How well do first-principles methods describe HoNi2B2C (I4/mmm)?

C12. Calculations give 155 GPa with r2SCAN meta-GGA. Measurements give 165.3 GPa (77 K, ultrasonic phase method).